Computed values

Formula & Space group & System & Method & Mean atomic volume [A^3/atom] & observed \\
\hline
Y2CdSe4 & Fd-3m & at 1 GPa & PET-OMat-S (machine-learned potential) & 28.8 & - \\
orthorhombic Au$_2$BaSe$_4$Zr & #44 & - & MACE-MPA-0 (machine-learned potential) & 31.7 & - \\
CuPt-ordered GaAlAs2 & R3m & +0.75% uniaxial strain along [0001] & GGA-PBE & 23.8 & - \\
AlB3N4 & Imm2 & at 1.5 GPa & revPBE+D3 & 9.3 & - \\
rhombohedral InO$_3$Sc & #161 & biaxial ε$_∥$ = -1.2%, (0001) plane & PET-MAD-S 1.6 (machine-learned potential) & 12.1 & - \\
trigonal C$_7$GeSi$_6$Sn$_2$ & #156 & biaxial ε$_∥$ = +1.6%, (0001) plane & PET-MAD-S 1.6 (machine-learned potential) & 13.1 & - \\
cubic germanium selenide & - & biaxial ε$_∥$ = +1.5%, (001) plane & revPBE & 24.9 & unstrained GeSe (Pnma): volume = 22.91 Å³/atom (diffraction) \\
rhombohedral Al$_2$Ni$_5$Pt & #166 & at a pressure of 4 GPa & MACE-MPA-0 (machine-learned potential) & 11.9 & - \\
hexagonal AuMg$_3$ & #194 & biaxial ε$_∥$ = +0.8%, (0001) plane & optB88-vdW & 20.8 & unstrained AuMg3 (P63/mmc): volume = 19.72 Å³/atom (diffraction) \\
orthorhombic Ba$_2$O$_6$SnTi & #38 & - & PET-OMAD-S (machine-learned potential) & 13.5 & - \\
cubic lithium iodide & - & - & GGA-PBEsol & 25.7 & volume = 27.00 Å³/atom (diffraction) \\
triclinic H$_2$NaO$_9$P$_3$ & #2 & - & r²SCAN & 10.1 & - \\
cubic Ir$_4$ZnZr & #216 & - & LDA & 15.7 & - \\
tetragonal BiMgNa & #129 & - & GGA-PBEsol & 28.5 & - \\
orthorhombic Al$_4$AsP$_2$Sb & #25 & ε_[100] = +1%, uniaxial & GFN1-xTB (tight binding) & 22.3 & - \\
orthorhombic AuIn$_3$Ni$_2$ & #65 & ε_[010] = +1%, uniaxial & GGA-PBE & 19.5 & - \\
orthorhombic CoFe & #65 & - & GGA-PBEsol & 10.9 & CoFe (Pm-3m): volume = 11.66 Å³/atom (diffraction) \\
Ni3Cu & Cmmm & - & EAM (force field) & 11.3 & - \\
tetragonal CN$_3$Ti$_4$ & #123 & ε_[001] = +2%, uniaxial & GGA-PBE & 9.9 & - \\
monoclinic Nb$_3$P$_4$Ta & #5 & ε_[100] = +2.25%, uniaxial & r²SCAN & 16.1 & - \\
orthorhombic Al$_2$HfO$_6$Sr & #44 & at a pressure of 3 GPa & PET-MAD-S 1.6 (machine-learned potential) & 10.1 & - \\
orthorhombic PdSi$_3$Ti$_2$ & #21 & - & PET-OMat-S (machine-learned potential) & 14.7 & - \\
orthorhombic Cd$_2$O$_8$SSe & #38 & biaxial ε$_∥$ = -0.8%, (001) plane & PBE+D3(BJ) & 13.9 & - \\
γ-nickel & - & - & LDA & 10.0 & volume = 10.94 Å³/atom (293 K, diffraction) \\